Calculated properties

Within DFT (r2SCAN), the (100) surface of ThAsS [P4/nmm] (t_film = 4.0 Å) is found to have a calculated E_gap of 0.0 eV. The (111) surface of Tl2ReCl6 [Fm-3m] (t_film = 22.5 Å) was studied in hybrid DFT (HSE06) (remark: not the ground state), where its calculated E_gap equals 2.7 eV. Within hybrid DFT (HSE06), the (010) surface of Ca6O5F [C2/m] (t_film = 15.2 Å) is found to have a calculated E_gap of 0.0 eV. Within DFT (r2SCAN), the (110) surface of MgVCo2 [P4/mmm] (8.1 Å film) (remark: doubtful) is found to have a calculated E_gap of 0.0 eV. A (110) slab of MgY2Ag (thickness ≈ 10 Å, Cd substituted for the outermost Ag) was studied in rev-vdW-DF2, where its calculated E_gap equals 0.0 eV. Within HSE12s, the (101) surface of Ag2Zn2Sn [P4/mbm] (t_film = 10.7 Å) is found to have a calculated E_gap of 0.0 eV. VMoPt12Pd2 [I4/mmm] was studied in HSE12s, where its calculated E_gap equals 0.0 eV. Within hybrid DFT (HSE06), ordered PbTe0.1S0.1Se0.8 [P-1] is found to have a calculated E_gap of 0.8 eV. Experimentally, bulk TaRuSi (Ima2) has a band gap of 0 eV (a metal, no gap). The (010) surface of TaRuSi [Pnma] (7.7 Å film) was studied in hybrid DFT (HSE06), where its calculated E_gap equals 0.0 eV. Within r2SCAN+SOC, the (100) surface of Nb2WSi2 [P4/mbm] (t_film = 9.8 Å) is found to have a calculated E_gap of 0.0 eV. Within hybrid DFT (HSE06), Pb4SnSe2Te3 [Imm2] is found to have a calculated E_gap of 0.8 eV. Within hybrid DFT (HSE06), La4Pt4MgIn [P4/m] is found to have a calculated E_gap of 0.0 eV.